Experimentally, AlBO3 (R-3c) has a volume of 7.91 Å³/atom (diffraction). We ran AM05 on calcite-type aluminium orthoborate and found that its volume is 8.0 Å³ per atom.
In the lab, Au (Fm-3m) shows a C44 of 42 GPa (cubic, single crystal, 296.5 K), a Poisson's ratio of 0.42 (fcc), a longitudinal speed of sound of 3240 m/s (293 K, hard drawn), a transverse speed of sound of 1200 m/s (293 K, hard drawn) and a Debye temperature of 175 K (from electrical resistivity). When fcc gold is calculated with DFT-PBEsol, the elastic constant C44 is 37.66 GPa, the Poisson's ratio (Hill average) is 0.430, the longitudinal speed of sound in a polycrystal is 3.307 km/s, the transverse speed of sound in a polycrystal is 1.159 km/s and the elastic Debye temperature is 151.7 K.
We ran DFT-PBEsol on monoclinic CSiO$_4$ [P2$_1$, no. 4] and found that its mean distance from the C site to its 4 nearest neighbours is 1.400 Å.
Measurements on GaN (P63mc) find a C33 of 399 GPa (wurtzite), a C44 of 101 GPa (wurtzite), a Poisson's ratio of 0.183 (298 K), a Knoop hardness of 10.8 GPa (wurtzite, 300 K), a longitudinal speed of sound of 7.8 km/s (from the single-crystal elastic constants) and a transverse speed of sound of 4.44 km/s (from the single-crystal elastic constants). When wurtzite gallium mononitride is calculated with DFT-PBEsol, the elastic constant C33 is 380.8 GPa, the elastic constant C44 is 91.19 GPa, the Poisson's ratio (Hill average) is 0.266, the Vickers hardness (empirical estimate) is 16.15 GPa, the longitudinal speed of sound in a polycrystal is 7.404 km/s and the transverse speed of sound in a polycrystal is 4.183 km/s.
Experimentally, C (Fd-3m) has a band gap of 5.4 eV (diamond, 0 K). We ran GW (G0W0@PBE) on cubic diamond (carbon) and found that its calculated band gap is 5.52 eV.
Measurements on LiAl3 (Pm-3m) find a = 4.01 Å (δ' (L1_2), precipitate in Al-Li alloys). When δ′-LiAl$_3$ is calculated with DFT (r2SCAN), the lattice constant a is 4.001 Å, the density is 2.279 g/cm³ and the mean distance to the nearest neighbour is 2.829 Å.
When monoclinic AlBSb$_2$ [C2/m, no. 12] is calculated with rVV10, the mean distance from the Sb site to its first shell of neighbours is 2.341 Å.
We ran optB86b-vdW on rhombohedral BiRuO$_3$ [R3c, no. 161] and found that its density of states within about 0.2 eV of the Fermi level is 0.694 states/eV per atom.
We ran DFT-PBE on trigonal InGaPSb [P3m1, no. 156] (+1% biaxial strain in the (0001) plane) and found that its lattice constant a is 4.316 Å, its lattice constant c is 7.136 Å, its density is 4.865 g/cm³, its mean distance to the nearest neighbour is 2.606 Å, its shortest distance from Sb to its first shell of neighbours is 2.702 Å and its longest distance from Sb to its first shell of neighbours is 2.775 Å.
When Sb2Se2Te [R-3m] is calculated with PBE0@PBE, the calculated smallest direct gap is 0.856 eV.
When trigonal AgInPCl [P3m1, no. 156] (+4.5% biaxial strain in the (10-10) plane, other dimensions held) is calculated with PET-OMAD-S+D3(BJ) (machine-learned potential), the energy relative to the unstrained cell is 33.90 meV/atom and the mean in-plane stress, positive in tension is 4.371 GPa.
When orthorhombic NbW [Cmmm, no. 65] is calculated with DFT-PBEsol, the lowest optical phonon at the zone centre (negative if imaginary) is 169.2 cm⁻¹.
We ran PBE+U on tetragonal hafnium titanate [I-4m2, no. 119] (-1% biaxial strain in the (001) plane) and found that its energy relative to the unstrained cell is 2.283 meV/atom and its mean in-plane stress, positive in tension is -2.763 GPa.
When MgIn2GeO6 [P-6m2] is calculated with AM05 (remark: doubtful: the gap is so narrow that the bands may be crossed or inverted), the calculated band gap is 0.13 eV.
We ran DFT-PBE on CdZnSeS [Pmm2] (-1% biaxial strain in the (001) plane) (remark: doubtful) and found that its static dielectric constant is 10.8.
We ran PBE+U on monoclinic Li$_2$AgNiO$_3$ [Pm, no. 6] and found that its largest spin moment on one atom is 1.720 μB.